Simulation summary

When SnTiS₂Se₂ (space group #156) is calculated with r2SCAN+rVV10, the volume per atom is 22.8 Å3/atom. We ran optB88-vdW on Sb2Te3 (space group R-3m) (+1% biaxial strain in the (0001) plane) and found that its volume per atom is 34.7 Å3/atom. In experiments on unstrained Sb2Te3 (R-3m), the volume is 31.97 Å³/atom (302 K, diffraction). When the barium nickel lead silicide BaNi₄PbSi₂ (space group #187) is calculated with SevenNet-0 (machine-learned potential), the volume per atom is 18.1 Å3/atom. We ran GGA-PBEsol on Hf3ZrO8 (space group Pmm2) (-0.8% biaxial strain in the (100) plane) and found that its volume per atom is 10.8 Å3/atom. We ran r²SCAN on ordered AlP₀.₅As₀.₅ (space group #160) (ε_biax = -2.4% in the (112̄0) plane) and found that its volume per atom is 21.0 Å3/atom. When Si₂GeO₆ (space group #5) (ε_biax = +3.6% in the (001) plane) is calculated with GGA-PBEsol, the volume per atom is 13.8 Å3/atom. We ran GGA-PBEsol on grattarolaite (Fe₃PO₇) (space group #160) (remark: not the ground state) and found that its volume per atom is 11.8 Å3/atom. In the lab, it shows a volume of 11.54 Å³/atom (diffraction). When ordered Sn₀.₅Si₀.₅O₂ (space group #82) (ε_biax = +1% in the (110) plane) is calculated with PET-OMAD-S (machine-learned potential), the volume per atom is 18.0 Å3/atom. When the ruthenium silicide Ru₂Si (space group #194) (P = 6 GPa) is calculated with GGA-PBEsol, the volume per atom is 12.8 Å3/atom. When IrRhCu₆ intermetallic (space group #187) (P = 8 GPa) is calculated with MACE-MPA-0 (machine-learned potential), the volume per atom is 12.1 Å3/atom. When CsCl-type RuSi (space group Pm-3m) is calculated with DFT-LDA, the volume per atom is 12.2 Å3/atom. When Li2TaNbSe6 (space group R3) is calculated with GGA-PBEsol, the volume per atom is 21.5 Å3/atom. We ran PET-MAD-S 1.6 (machine-learned potential) on ordered CsPbCl₁.₅I₁.₅ (space group #115) (P = 6 GPa) and found that its volume per atom is 36.2 Å3/atom. When α-MgH2 (space group P42/mnm) is calculated with GGA-PBEsol, the volume per atom is 10.0 Å3/atom. Measurements on it find a volume of 10.27 Å³/atom (diffraction). When Hf3P2S3 (space group P-62m) (-4.5% biaxial strain in the (0001) plane) is calculated with GGA-PBE, the volume per atom is 18.2 Å3/atom. We ran PET-OMat-S (machine-learned potential) on the lanthanum manganese iron oxide La₂MnFeO₆ (space group #148) (remark: not the ground state) and found that its volume per atom is 12.4 Å3/atom.